Computed values

According to DFT-HSE06, an atomically thin sheet of Bi2Te3 (R-3m) (3 layers) has a calculated Eg (direct) of 0.757 eV. As measured, bulk Bi2Te3 (R-3m) has a smallest direct gap of 0.18 eV.

At the DFT-PBE level, Sr2HfSnO6 (I4/m) shows an electron effective mass of 0.39 m₀.

According to LAK, KNaBaSnO4 (P-1) (remark: doubtful: it includes the strain energy of another functional's geometry) has an E_mix (ref. K2BaSnO4 and Na2BaSnO4, both C2/m) of 19.01 meV/atom.

According to DFT-PBEsol, W2Mo (P-3m1) has an electronic DOS in a window of about ±0.4 eV centered on the Fermi energy of 0.523 states/eV per atom.

At the DFT-PBEsol level, an Al dopant on a Si site in ordered MgGe0.5Si0.5N2 (Pc) (1 in 4) (remark: doubtful: the moment doesn't fit the electron count, so bands are partly filled on this k-mesh) shows a total spin magnetic moment of the cell of 0.804 Bohr magnetons and a highest spin magnetic moment among all atomic sites of 0.086 Bohr magnetons.

At the DFT-PBE level, the ordered PbS0.75Te0.25 (100) surface (C2/m) (7.1 Å film) shows an electron affinity of 4.78 eV.

According to DFT-PBEsol, the Zr2NbC2N (10-10) surface (P-3m1) (8.4 Å film) has a mean nearest-neighbour distance of 2.139 Å, a film thickness measured between the outermost atomic centers of 7.091 Å and a minimum atomic pair distance r_min of 2.051 Å.

At the MACE-MPA-0 (machine-learned potential) level, In2GaAs3 (P3m1) shows an E_f of -0.26 eV per atom.

According to DFT-PBE, ZrSiC2 (P63mc) has a lowest zone-centre optic mode frequency (negative when imaginary) of 20.33 1/cm.

At the MS2 level, a (111) slab of Mo (about 13 Å thick, with Au for the outermost Mo) shows a work function of 4.74 eV.

According to DFT-r2SCAN, SnSi (Imm2) has a ρ of 4.256 g/cm3, a mean nearest-neighbour distance of 2.484 Å, a cell length a of 4.251 Å, a b lattice parameter of 7.358 Å, a lattice parameter c of 7.325 Å and a mean separation ⟨d⟩ between silicon and its 4 closest neighbors of 2.549 Å.

According to DFT-r2SCAN, the In2NP (11-20) surface (P3m1) (5.8 Å film) has an electron affinity of 4.56 eV.

At the DFT-PBEsol level, the SrCdSbF (100) surface (P4/nmm) (8.9 Å film) shows an electron affinity of 2.55 eV.

According to DFT-PBEsol, the hcp Ni (0001) surface (P63/mmc) (12.3 Å film) has a net magnetic moment μ of 0.64 μB per atom.

According to PET-OMAD-S (machine-learned potential), Cu3Al (Pmmn) has an E_f of -0.20 eV per atom. Measurements on Cu3Al (phase not stated) find a formation enthalpy of -16.8 kcal/mol, or -0.182 eV/atom (298 K).

At the DFT (LDA) level, KNi2In9 (P6/mmm) shows a volume of 22.7 Å³ per atom. In the lab, KNi2In9 (P6/mmm) shows a volume of 23.64 Å³/atom (293 K, diffraction).